First-principles data

## MgGa2SSe3 [P1]
PET-OMat-S+D3(BJ) (machine-learned potential) results
G_Hill: 21.13 GPa
VRH-averaged elastic modulus E: 53.69 GPa
polycrystalline Poisson's ratio ν (Hill average): 0.271
speed of sound (longitudinal, polycrystalline): 3.970 km s⁻¹
polycrystalline shear wave velocity: 2.227 km s⁻¹
Debye temperature derived from elastic moduli: 255.5 K

## LuCu7O12 [Im-3]
MACE-MPA-0 (machine-learned potential) results
lowest Γ-point phonon frequency excluding acoustic modes (imaginary reported as negative): 62.35 1/cm

## Pb4CdS2Se3 [R3m], at 4 GPa
PBEsol results
atomic volume: 24.5 A^3/atom

## Mg2SnGeO6 [C2/m]
rigid-ion Morse (force field) results
atomic volume: 10.2 A^3/atom

## GaAlAsSb [P3m1]
r2SCAN results
bulk modulus B: 61 GPa

## H2Ca2O3 [P-3m1], +0.8% uniaxial strain along [11-20]
HSE06+BSE results
reflectance at 589 nm: 8.765 %
refractive index at 589 nm: 1.841

## InGa3Al4N2P6 [Cm]
r2SCAN results
E_f: -0.40 eV per atom

## LuSc5Se4S4 [P-1]
r2SCAN results
atomic volume: 21.8 A^3/atom

## V2Au [C2/m]
HISS results
atomic volume: 14.4 A^3/atom

## C3H12GaN [R3m], at 8 GPa
PET-MAD-S 1.6+D3(BJ) (machine-learned potential) results
atomic volume: 6.8 A^3/atom
experimental value: C3H12GaN (R3m) at ambient pressure: volume 9.78 Å³/atom (150 K, diffraction)

## HfNi4Zn [F-43m]
r2SCAN results
atomic volume: 12.4 A^3/atom

## Cr4Al11 [P-1], uniaxial strain ε = +2.4% along [100]
MACE-MPA-0 (machine-learned potential) results
atomic volume: 14.9 A^3/atom

## ErSeI [Pmmn], +0.5% equibiaxial strain in (001)
rVV10 results
remark: not the ground state
lattice constant a: 4.244 Å
length of lattice vector b: 5.699 Å
length of lattice vector c: 8.595 Å
crystal density: 5.961 g/cm^3
average nearest-neighbor distance: 2.926 Å
minimum first-shell distance around I: 3.053 Å

## rock salt gallium(III) nitride
PBEsol results
G_Hill: 155.4 GPa
VRH-averaged elastic modulus E: 381.2 GPa
single-crystal elastic constant C11: 359.0 GPa
single-crystal elastic constant C12: 168.8 GPa
single-crystal elastic constant C44: 216.1 GPa
experimental value: GaN (P63mc): shear modulus 120 GPa (isotropic average), Young's modulus 290 GPa

## YCrCo6 [P4/mmm]
PBEsol results
remark: doubtful; without LO-TO splitting
highest-frequency Γ mode without LO–TO splitting: 275 1/cm

## holmium polonide [I4/mmm], (001) in-plane biaxial strain of +3%, no out-of-plane cell relaxation
HSE06 results
remark: doubtful: the cells may be in different spin or electronic states, so their differences needn't come from the stated change
magnetic moment: 0.00 μB per atom